Computed values

Compound, Symmetry, System, Functional, Remark, Result, experiment
SrAl2Ge2, "P-3m1, no. 164", -, r2SCAN meta-GGA, -, calculated band gap 0.00 eV, -
sodium nitrite (NaNO2), "Imm2, no. 44", ε_biax = +1% in the (010) plane, GLLB-SC, -, m_e* 2.22 m₀, -
calcium carbide (CaC2), "I4/mmm, no. 139", at 10 GPa, DFT (PBE), -, cell volume per atom 14.0 A^3/atom, CaC2 (P-1) at ambient pressure: volume = 16.32 Å³/atom (diffraction)
AlB2-type ScB2, P6/mmm, at 6 GPa, r2SCAN meta-GGA, -, basal-plane ρλ 9.707 10⁻¹⁶ Ω m²; ρ_0 × λ (∥ c) 11.87 10⁻¹⁶ Ω m², -
rock salt lithium chloride, "Fm-3m, no. 225", -, PBE+SOC, doubtful, hole effective mass (harmonic mean over directions) 1.153 m₀, -
MgAgAs-type ScAuSn, -, -, DFT (PBEsol), -, polycrystalline longitudinal elastic wave velocity v_l 4.302 km s⁻¹; v_t (polycrystal) 2.333 km s⁻¹; θ_D from the mean sound velocity 276.4 K, -
orthorhombic OsB2, Pmmn, -, DFT (PBEsol), -, unit cell dimension a 2.863 Å; cell length b 4.670 Å; c lattice constant 4.063 Å; density 12.95 g/cc; nearest-neighbor distance averaged over all atoms 1.934 Å; minimum first-shell coordination distance d_min of Os 2.167 Å, "a = 4.673, b = 2.87, c = 4.079 Å (orthorhombic OsB2 type, single crystal, 100 K, Pmmn setting, single-crystal XRD, on the paper's own axes), density = 12.83 g/cm³ (orthorhombic, theoretical density from lattice)"
antifluorite potassium hexachloroplatinate, "Fm-3m, no. 225", -, HSE06@PBE, -, calculated min. direct gap 3.109 eV, -
rhombohedral aluminum carbide, -, -, DFT (PBEsol), without LO-TO splitting, top zone-centre optical mode 858 cm^-1, "highest zone-centre phonon = 864.4 cm⁻¹ (powder, Raman)"
WMoC, I41md, -, DFT (PBEsol), -, basal-plane ρλ 11.21 10⁻¹⁶ Ω m²; ρ_0 × λ (∥ c) 11.73 10⁻¹⁶ Ω m²; Poisson's ratio (Hill) 0.249; polycrystalline longitudinal elastic wave velocity v_l 6.550 km s⁻¹; v_t (polycrystal) 3.785 km s⁻¹; θ_D from the mean sound velocity 544.5 K, -
rock salt potassium chloride, "Fm-3m, no. 225", at 8 GPa, DFT (PBEsol), -, unit cell dimension a 5.772 Å; density 2.575 g/cc; nearest-neighbor distance averaged over all atoms 2.886 Å; minimum first-shell coordination distance d_min of K 2.886 Å; largest K–ligand distance in the first coordination shell 2.886 Å; volumetric change -21.14 %, "KCl (cubic, Fm-3m) at ambient pressure: density = 1.98 g/cm³ (298 K); KCl (face-centered cubic, Fm-3m) at ambient pressure: a = 6.29 Å (powder)"
TaHfC2, P-3m1, on the lattice of TaNbC2, r2SCAN meta-GGA, -, phonon contribution to the basal-plane electrical resistivity at 300 K 29.71 μΩ·cm; c-axis electron-phonon resistivity at 300 K 21.41 μΩ·cm; e-ph coupling constant 0.662; electron MFP at 300 K 5.184 nm, -